At the GGA-PBEsol level, Al<sub>4</sub>As<sub>2</sub>PSb (Pmm2, #25) (+1% [001] uniaxial strain) shows a calculated smallest direct gap of 0.851 eV.
According to HSE06@PBE, orthorhombic N<sub>2</sub>SiZn (Pna2<sub>1</sub>, #33) (shear strain of +4.5% between the [010] and [001] directions) has a calculated smallest direct gap of 4.895 eV.
At the HSEsol level, SrTiO3 (Amm2) shows a calculated smallest direct gap of 3.959 eV. Experimentally, SrTiO3 (Pm-3m) has a smallest direct gap of 3.85 eV (spectroscopic ellipsometry at room temperature).
According to GGA-PBEsol, Zn3SeTe2 (I-4m2) has a calculated smallest direct gap of 1.024 eV.
At the HSE06@PBE level, ordered Ge<sub>0.4</sub>Si<sub>0.6</sub> (C2/m, #12) (+2% biaxial (001) strain at constant perpendicular cell length) shows a calculated smallest direct gap of 1.418 eV.
At the GW (G₀W₀@PBE) level, WSTe (P-3m1) shows a calculated smallest direct gap of 1.940 eV.
According to HSE06@PBE, Al<sub>5</sub>BN<sub>6</sub> (R3, #146) (+2.4% [0001] uniaxial strain) has a calculated smallest direct gap of 5.718 eV.
According to GGA-PBE, AlGa<sub>2</sub>In<sub>2</sub>N<sub>6</sub>Sc (Cm, #8) has a calculated smallest direct gap of 1.469 eV.
At the GGA-PBE level, goethite (HFeO2) (Pnma) (+3% biaxial strain in the (010) plane) shows a calculated smallest direct gap of 0.387 eV.
At the GW (G₀W₀@PBE) level, Pb2HfTiO6 (Fm-3m) (+2.25% biaxial strain in the (001) plane, other dimensions held) shows a calculated smallest direct gap of 2.556 eV.
At the HSE level, Ba<sub>3</sub>O<sub>9</sub>Ti<sub>2</sub>Zr (Pmm2, #25) (at 4 GPa) shows a calculated smallest direct gap of 4.010 eV.
At the HSE level, GaO<sub>3</sub>Y (P3m1, #156) shows a calculated smallest direct gap of 2.665 eV.